Crystal & Symmetry & System & Functional & Result & experiment \\
\hline
Mg2Zn3S3Te2 & R3m & +2% uniaxial strain along [1-100] & PBEsol+U & calculated smallest direct gap 0.689 eV & - \\
Mg5Se4Te & R3m & - & GW (G0W0@r2SCAN) & calculated smallest direct gap 3.149 eV & - \\
FrYSe2 & R-3m & +1.6% uniaxial strain along [11-20], other dimensions held & mBEEF & calculated smallest direct gap 2.976 eV & - \\
AcZn2VN4 & I-42m & -1% uniaxial strain along [001] & DFT (r2SCAN) & calculated smallest direct gap 1.761 eV & - \\
cadmium mercury zinc selenide Cd2Hg3Zn3Se8 & P3m1 & in the unit cell of Cd2Hg3Zn3S8 & B1WC & calculated smallest direct gap 0.908 eV & - \\
Mg2OS & Pmmn & pressurized to 4 GPa & hybrid DFT (HSE06) & calculated smallest direct gap 4.341 eV & - \\
Mg2ZnCdHf2O8 & Imm2 & - & DFT (r2SCAN) & calculated smallest direct gap 3.615 eV & - \\
ordered Ga0.4Al0.6P & Imm2 & in the unit cell of Ga2Al3As5 & v2-sregTM & calculated smallest direct gap 1.865 eV & - \\
ordered Cd0.5Hg0.5S & C2 & ε_biax = +1.2% in the (010) plane & DFT (LDA) & calculated smallest direct gap 0.676 eV & - \\
francium copper silver oxide Fr2CuAgO4 & Amm2 & +1% [100] uniaxial strain & hybrid DFT (HSE06) & calculated smallest direct gap 3.117 eV; energy relative to the unstrained cell 1.092 meV/atom; uniaxial stress, positive in tension 1.429 GPa & - \\
barium copper telluride BaCu2Te2 & P-3m1 & - & DD-r2SCANH & calculated smallest direct gap 1.658 eV & - \\
Ba2GeO4 & I4/mmm & +1% [001] uniaxial strain & HISS & calculated smallest direct gap 5.664 eV; energy relative to the unstrained cell 0.589 meV/atom; uniaxial stress, positive in tension 1.269 GPa & - \\
K2CdSnS3Se & Cm & - & WC & calculated smallest direct gap 1.402 eV & - \\
Be2Mg2Se3Te & R3m & +1% [1-100] uniaxial strain & hybrid DFT (HSE06) & calculated smallest direct gap 1.988 eV & - \\
scandium indium aluminum oxide ScInAl2O6 & P-3m1 & pressurized to 12 GPa & hybrid DFT (HSE06) & calculated smallest direct gap 5.303 eV & - \\
Ca4OS3 & Pmn21 & shear strain of +1.2% between the [100] and [010] directions & BLYP & calculated smallest direct gap 3.034 eV & - \\
osmium phosphide OsP4 & C2221 & - & hybrid DFT (HSE06) & calculated smallest direct gap 1.799 eV & OsP4 (h, triclinic, P-1): band gap 0.6 eV (powder, 450 to 500 K, thermal gap, twice the resistivity activation energy, resistivity vs temperature) \\
zinc-blende CdS & - & ε_biax = -0.5% in the (110) plane & hybrid DFT (HSE06) & calculated smallest direct gap 1.895 eV & unstrained CdS (sphalerite, F-43m): band gap 2.42 eV (298 K) \\
ordered Ga0.8Al0.2N & I-4m2 & - & DD-r2SCANH & calculated smallest direct gap 3.998 eV & Ga0.8Al0.2N (alloy, wurtzite, P63mc): band gap 3.88 eV (film, 295 K, optical transmission) \\
rutile GeO2 & - & shear strain of +4.5% between the [001] and [110] directions & HSE12s & calculated smallest direct gap 4.640 eV; energy relative to the unstrained cell 9.803 meV/atom; shear stress 7.688 GPa & unstrained GeO2 (rutile, P42/mnm): band gap 4.68 eV (10 K, optical absorption) \\
silver indium fluoride Ag2InF5 & Immm & - & CAM-B3LYP & calculated smallest direct gap 5.986 eV & - \\
CsRb3Tl2Ag2Te4 & Pm & - & PBE0-1/3 & calculated smallest direct gap 3.246 eV; shear modulus (Hill average) 6.79 GPa; Young's modulus (Hill average) 17.99 GPa; Poisson's ratio (Hill average) 0.325; longitudinal speed of sound in a polycrystal 2.214 km/s; transverse speed of sound in a polycrystal 1.128 km/s & - \\
cesium potassium zinc phosphide Cs2K2ZnP2 & R-3m & - & HSEsol & calculated smallest direct gap 1.803 eV & - \\
magnesium cadmium mercury selenide MgCdHg2Se4 & I-42m & +1.6% [100] uniaxial strain & hybrid DFT (HSE06) & calculated smallest direct gap 1.050 eV; energy relative to the unstrained cell 0.626 meV/atom; uniaxial stress, positive in tension 0.448 GPa & - \\
famatinite In0.25Ga0.75As & - & pressurized to 3 GPa & hybrid DFT (HSE06) & calculated smallest direct gap 1.246 eV & In0.25Ga0.75As (alloy, F-43m): band gap 1.18 eV (film, strained on GaAs, optical measurement) \\
hexagonal HgO & - & - & MS-B86bl & calculated smallest direct gap 2.080 eV & - \\
magnesium cadmium sulfide MgCd2S3 & P3m1 & - & HSE06@PBE & calculated smallest direct gap 2.547 eV & - \\
2H-GaP & - & ε_biax = +1% in the (11-20) plane & r2SCAN+D3(BJ)-ATM & calculated smallest direct gap 1.712 eV & GaP (wurtzite, P63mc): band gap 2.13 eV (nanostructure, 4 K) \\
Ba2AlO3Br & P4/nmm & - & hybrid DFT (HSE06) & calculated smallest direct gap 4.968 eV; hole mass (harmonic mean over directions) 1.517 m_e & - \\
gallium scandium indium nitride GaSc2In2N5 & C2/m & - & GW (G0W0@r2SCAN) & calculated smallest direct gap 2.391 eV & - \\
lithium titanium fluoride Li2TiF6 & P-31m & - & r2SCAN-L & calculated smallest direct gap 4.745 eV & - \\
Na2CdSTe & P3m1 & +1.12% shear strain between [1-100] and [0001] & rVV10 & calculated smallest direct gap 1.114 eV & - \\